Calculated properties

With HSE, we obtain for a 2D form of Bi$_{2}$SeTe$_{2}$ a calculated band gap of 1.37 eV.
With GFN1-xTB (tight binding), we obtain for orthorhombic ordered CuCl$_{0.5}$Br$_{0.5}$ (Amm2, #38) (remark: doubtful: it relaxed to a cell whose proportions differ from the given one's by over 8%; without LO-TO splitting) a highest zone-center phonon frequency of 205 cm-1.
Calculations on monoclinic CoNi$_{3}$Ge$_{2}$Si$_{2}$ (Pm, #6) (-1.5% axial strain in the [010] direction) with GGA-PBEsol yield a calculated band gap of 0.00 eV.
Calculations on Pt10Tl2AsP (Pmmm) with GGA-PBEsol yield a longest distance from Pt to its first shell of neighbours of 2.940 Å.
With PET-OMat-S+D3(BJ) (machine-learned potential), we obtain for Cd3Zn3STe5 (P3m1) a shear modulus (Hill average) of 16.66 GPa, a Young's modulus (Hill average) of 44.58 GPa, an elastic constant C11 of 67.62 GPa, an elastic constant C12 of 37.37 GPa, an elastic constant C13 of 29.08 GPa and an elastic constant C33 of 86.55 GPa.
With rev-vdW-DF2, we obtain for orthorhombic ordered MnSe$_{0.25}$Te$_{0.75}$ (Pmm2, #25) a net magnetic moment of 0.00 μB/atom.
With BKS (force field), we obtain for α-cristobalite SiO2 (P41212) a volume of 13.2 Å³/atom. Experiment gives it a volume of 14.27 Å³/atom (diffraction).
Calculations on hexagonal Ti$_{3}$C$_{2}$Si (P6$_{3}$/mmc, #194) ((0001) in-plane biaxial strain of +1.5%) with GGA-PBE yield a volume of 12.4 Å³/atom. Measurements on unstrained Ti3C2Si (P63/mmc) find a volume of 12.06 Å³/atom (diffraction).
With GGA-PBE, we obtain for orthorhombic ZrMo$_{3}$Fe$_{3}$Si$_{6}$ (Cmm2, #35) (remark: not the ground state) a density of states within about 0.4 eV of the Fermi level of 0.641 states/eV per atom, a spin polarisation near the Fermi level of -14.57 % and a largest spin moment on one atom of 2.018 μB.
With r²SCAN, we obtain for LiBiTeO6 (Imma) a mean electron effective mass of 0.37 m_e.
With GGA-PBEsol, we obtain for rhombohedral AgCuCl$_{2}$ (R$\bar{3}$m, #166) (at 16 GPa) a change in volume of -15.80 %.
With r²SCAN, we obtain for trigonal CdHgZn$_{2}$S$_{4}$ (P3m1, #156) ((0001) in-plane biaxial strain of -1%) an energy relative to the unstrained cell of 1.676 meV/atom and a mean in-plane stress, positive in tension of -1.110 GPa.